Simulation summary

According to WC, NiPt (Amm2) (+1% uniaxial strain along [001], other dimensions held) has a D(E) averaged from about 0.2 eV below to about 0.2 eV above E_F of 1.706 states/eV per atom, a DOS spin polarization near E_F of -68.97 % and a largest atomic spin magnetic moment of 0.833 μ_B. When unstrained Ni0.5Pt0.5 (alloy, Fm-3m) is measured, the ordered moment is 0.28 μB (for Ni, magnetic diffuse neutron scattering).
According to HISS, Ni4PtPd2Fe (Pmmm, orthorhombic) has a D(E) averaged from about 0.2 eV below to about 0.2 eV above E_F of 0.253 states/eV per atom, a DOS spin polarization near E_F of -9.99 % and a largest atomic spin magnetic moment of 3.551 μ_B.
According to DFT (r2SCAN), GaV2B (P63/mmc, hexagonal) (same cell size and shape as V2GaC) has a D(E) averaged from about 0.2 eV below to about 0.2 eV above E_F of 0.311 states/eV per atom, a modulus of rigidity (Hill average) of 126.8 GPa, an E_VRH of 315.9 GPa, a C11 of 344.9 GPa, a C12 of 130.8 GPa and a C13 of 140.7 GPa.
At the r²SCAN+SOC level, CuRu2Co (P4/mmm, tetragonal) shows a D(E) averaged from about 0.2 eV below to about 0.2 eV above E_F of 1.173 states/eV per atom, a largest atomic spin magnetic moment of 1.433 μ_B and a magnitude of the largest atomic orbital magnetic moment of 0.057 μ_B.
According to HSE12, palladium monosilicide (PdSi) (P63/mmc, hexagonal) (external pressure of 3 GPa) has a D(E) averaged from about 0.2 eV below to about 0.2 eV above E_F of 0.315 states/eV per atom and a mean Fermi speed of 10.86 10⁵ m/s.
According to TPSS, Fe5Ta4Ge (P4/mmm, tetragonal) has a D(E) averaged from about 0.2 eV below to about 0.2 eV above E_F of 0.683 states/eV per atom, a DOS spin polarization near E_F of 60.56 % and a largest atomic spin magnetic moment of 1.251 μ_B.
According to MGGAC, Tl3Ti2 (Fdd2, orthorhombic) has a D(E) averaged from about 0.2 eV below to about 0.2 eV above E_F of 0.642 states/eV per atom.
According to DFT-PBEsol, Au2Hf (I4/mmm, tetragonal) (external pressure of 6 GPa) has a D(E) averaged from about 0.2 eV below to about 0.2 eV above E_F of 0.459 states/eV per atom and a mean Fermi speed of 2.988 10⁵ m/s.
At the DFT (LDA) level, NiRu3 (Imm2, orthorhombic) shows a D(E) averaged from about 0.2 eV below to about 0.2 eV above E_F of 1.087 states/eV per atom and a mean Fermi speed of 3.345 10⁵ m/s.
According to DFT-PBEsol, Ni2PdTiGe2 (P4mm, tetragonal) has a D(E) averaged from about 0.2 eV below to about 0.2 eV above E_F of 1.059 states/eV per atom, a DOS spin polarization near E_F of -1.67 %, a modulus of rigidity (Hill average) of 41.61 GPa, an E_VRH of 115.4 GPa, a C11 of 196.5 GPa and a C12 of 144.0 GPa.
At the hybrid DFT (HSE06) level, Pb2NbTaY2 (P-4m2, tetragonal) shows a D(E) averaged from about 0.2 eV below to about 0.2 eV above E_F of 0.741 states/eV per atom.
According to rev-vdW-DF2, SrGe2P2 (R-3m, rhombohedral) (-0.75% uniaxial deformation along [0001]) has a D(E) averaged from about 0.2 eV below to about 0.2 eV above E_F of 0.049 states/eV per atom, an E(ε) − E(0) of 0.282 meV/atom and a tension-positive uniaxial stress of -0.471 GPa.
According to DFT (LDA), CuCaAs (P4/nmm, tetragonal) has a D(E) averaged from about 0.2 eV below to about 0.2 eV above E_F of 0.097 states/eV per atom.
At the LAK level, CrB-type vanadium monoboride (-2.25% uniaxial deformation along [100]) shows a D(E) averaged from about 0.2 eV below to about 0.2 eV above E_F of 0.282 states/eV per atom and a mean Fermi speed of 4.318 10⁵ m/s.
According to r²SCAN+rVV10, Cs2PF6 (Fm-3m, cubic) (remark: doubtful: the average over energy may be far from the value at the Fermi level itself, and can even change the other way) has a D(E) averaged from about 0.2 eV below to about 0.2 eV above E_F of 0.459 states/eV per atom.
According to MS2, FeNbBC (P4/nmm, tetragonal) (same cell size and shape as HfFeBC) has a D(E) averaged from about 0.2 eV below to about 0.2 eV above E_F of 0.274 states/eV per atom, a DOS spin polarization near E_F of 21.23 % and a largest atomic spin magnetic moment of 1.857 μ_B.
At the r²SCAN+D3(BJ) level, zirconium ditelluride (ZrTe2) (P63mc, hexagonal) shows a D(E) averaged from about 0.2 eV below to about 0.2 eV above E_F of 0.248 states/eV per atom, a modulus of rigidity (Hill average) of 15.92 GPa, an E_VRH of 39.51 GPa, a C11 of 71.13 GPa, a C12 of 14.82 GPa and a C13 of 9.69 GPa.
According to optPBE-vdW, Al3Cu4 (R3, rhombohedral) has a D(E) averaged from about 0.2 eV below to about 0.2 eV above E_F of 0.281 states/eV per atom.
According to r²SCAN+rVV10, Cu2LaCaSi4 (Amm2, orthorhombic) has a D(E) averaged from about 0.2 eV below to about 0.2 eV above E_F of 0.304 states/eV per atom.
At the DFT (r2SCAN) level, Mo7Ta (P4/mmm, tetragonal) (-2.4% uniaxial deformation along [110]) (remark: doubtful) shows a D(E) averaged from about 0.2 eV below to about 0.2 eV above E_F of 0.462 states/eV per atom.
At the r²SCAN+rVV10 level, Sn3S3Se2Te (P3m1, trigonal) (biaxial ε_∥ = -0.8%, (0001) plane) (remark: doubtful: the average over energy may be far from the value at the Fermi level itself, and can even change the other way) shows a D(E) averaged from about 0.2 eV below to about 0.2 eV above E_F of 0.137 states/eV per atom.
At the HSEsol level, ThCr2Si2-type BaPd2As2 (I4/mmm) (at 3 GPa) shows a D(E) averaged from about 0.2 eV below to about 0.2 eV above E_F of 0.348 states/eV per atom.
At the mTASK level, C40 TaSi2 (P6422) (+2% uniaxial strain along [11-20]) shows a D(E) averaged from about 0.2 eV below to about 0.2 eV above E_F of 0.296 states/eV per atom.
According to hybrid DFT (HSE06), TaTi4C5 (I4/m, tetragonal) has a D(E) averaged from about 0.2 eV below to about 0.2 eV above E_F of 0.153 states/eV per atom.
According to hybrid DFT (HSE06), CdPbTe2 (P4/mmm, tetragonal) has a D(E) averaged from about 0.2 eV below to about 0.2 eV above E_F of 0.311 states/eV per atom.
According to hybrid DFT (HSE06), Hf2Ge (I4/mcm, tetragonal) (biaxial ε_∥ = +0.8%, (110) plane) (remark: doubtful) has a D(E) averaged from about 0.2 eV below to about 0.2 eV above E_F of 0.353 states/eV per atom.
According to DFT (r2SCAN), YNiGe2 (Cmcm) (+3% biaxial strain in the (010) plane, other dimensions held) has a D(E) averaged from about 0.2 eV below to about 0.2 eV above E_F of 0.408 states/eV per atom, an E(ε) − E(0) of 19.48 meV/atom and an average in-plane stress (σ_xx + σ_yy)/2 (tensile > 0) of 5.722 GPa.
At the r²SCAN+rVV10 level, MoS2 (R-3m) shows a D(E) averaged from about 0.2 eV below to about 0.2 eV above E_F of 0.452 states/eV per atom and a mean Fermi speed of 3.563 10⁵ m/s.
According to DFT-PBEsol, Co3ScB2 (P6/mmm, hexagonal) has a D(E) averaged from about 0.2 eV below to about 0.2 eV above E_F of 0.511 states/eV per atom.
At the DFT-PBEsol level, Pd4NbTa (Cmmm, orthorhombic) (biaxial ε_∥ = +2%, (001) plane) shows a D(E) averaged from about 0.2 eV below to about 0.2 eV above E_F of 0.645 states/eV per atom, an E(ε) − E(0) of 16.30 meV/atom and an average in-plane stress (σ_xx + σ_yy)/2 (tensile > 0) of 8.007 GPa.
At the DFT-PBEsol level, Ru2Al3 (I4/mmm) (at 5 GPa) shows a D(E) averaged from about 0.2 eV below to about 0.2 eV above E_F of 0.257 states/eV per atom.
At the optB88-vdW level, AuAsSe (P21/m, monoclinic) (external pressure of 4.5 GPa) (remark: doubtful) shows a D(E) averaged from about 0.2 eV below to about 0.2 eV above E_F of 0.370 states/eV per atom.